Calculated properties

VRuTe3 (space group R-3)
functional: r²SCAN
cell volume per atom: 23.8 A^3/atom

Sn5GeSi6N16 (space group P1)
functional: PBEsol
cell volume per atom: 13.0 A^3/atom

Rb2CaZn2S4 (space group C2/m, no. 12)
functional: LDA
cell volume per atom: 23.3 A^3/atom

Fe4CoPdNi2 (space group I4mm, no. 107)
functional: r²SCAN
cell volume per atom: 11.9 A^3/atom

CoPtNi3Al3 (space group P4mm, no. 99)
functional: PET-OMat-S (machine-learned potential)
cell volume per atom: 12.2 A^3/atom

Si-III
functional: PET-OMat-S (machine-learned potential)
cell volume per atom: 18.4 A^3/atom
experimental value: volume = 18.26 Å³/atom (diffraction)

Zr2FeZn (space group Cmmm)
functional: r²SCAN
cell volume per atom: 17.6 A^3/atom

Co2NiPtB4 (space group Cm, no. 8)
functional: PET-OMat-S (machine-learned potential)
cell volume per atom: 8.7 A^3/atom

NbTi2Te2Se4 (space group C2/m, no. 12)
functional: rVV10
cell volume per atom: 25.1 A^3/atom

Fe6Ga (space group C2/m, no. 12)
functional: r²SCAN
cell volume per atom: 11.9 A^3/atom

Zr5Al3 (space group Fmmm)
functional: MACE-MPA-0 (machine-learned potential)
cell volume per atom: 20.3 A^3/atom

Cs2NaLiSe2 (space group P-4m2, no. 115)
functional: PBEsol
cell volume per atom: 30.6 A^3/atom

Ca4Au3Zn (space group Pmm2, no. 25)
functional: MACE-MPA-0 (machine-learned potential)
cell volume per atom: 26.0 A^3/atom

Sr3YPd4 (space group Cm, no. 8)
functional: r²SCAN
cell volume per atom: 25.8 A^3/atom

CaPtGa2 (space group Cmcm, no. 63)
functional: r²SCAN
cell volume per atom: 19.1 A^3/atom

Ba4GeTeIBr (space group P2/m, no. 10)
functional: PBEsol
cell volume per atom: 40.4 A^3/atom

Zr2TiO6 (space group P42/mnm, no. 136)
functional: PET-MAD-S 1.6+D3(BJ) (machine-learned potential)
cell volume per atom: 11.9 A^3/atom

PbCd3S4 (space group Cm, no. 8)
functional: HSE06
cell volume per atom: 26.5 A^3/atom

Zr5ZnPb3 (space group P63/mcm, no. 193)
functional: BEEF-vdW
cell volume per atom: 22.5 A^3/atom

TaW4Mo5 (space group P4/mmm)
functional: PBEsol
cell volume per atom: 15.7 A^3/atom

TaNbC (space group P3m1, no. 156)
functional: PBEsol
cell volume per atom: 13.7 A^3/atom

Ta2O5 (space group C2/m)
functional: MACE-MPA-0 (machine-learned potential)
cell volume per atom: 18.8 A^3/atom
experimental value: Ta2O5 (Pmmm): volume = 12.73 Å³/atom (diffraction)

Rb6Na2Au4BiSb3 (space group Cm, no. 8)
functional: r²SCAN
cell volume per atom: 35.5 A^3/atom

BaSrO4 (space group Cmmm, no. 65)
functional: r²SCAN
cell volume per atom: 15.4 A^3/atom

RuGeSi (space group P4/nmm)
functional: r²SCAN
cell volume per atom: 15.1 A^3/atom

SrAu2Ge2 (space group P4/nmm)
functional: PET-OMat-S (machine-learned potential)
cell volume per atom: 22.3 A^3/atom
experimental value: SrAu2Ge2 (I4/mmm): volume = 21.05 Å³/atom (diffraction)

InSb2Se (space group P-1, no. 2)
functional: r²SCAN
cell volume per atom: 34.7 A^3/atom

Zr2PtSi2 (space group P4/mbm)
functional: r2SCAN+SOC
cell volume per atom: 16.8 A^3/atom

Sc3GaO (space group Cmcm, no. 63)
functional: r2SCAN+D3(BJ)-ATM
cell volume per atom: 16.5 A^3/atom

Cu2Al (space group P-3m1, no. 164)
functional: r²SCAN
cell volume per atom: 12.3 A^3/atom

Ti3Ru (space group P4/mmm, no. 123)
functional: r²SCAN
cell volume per atom: 15.8 A^3/atom

Mg2Zn2CdSe4Te (space group Cm, no. 8)
functional: PBEsol
cell volume per atom: 26.2 A^3/atom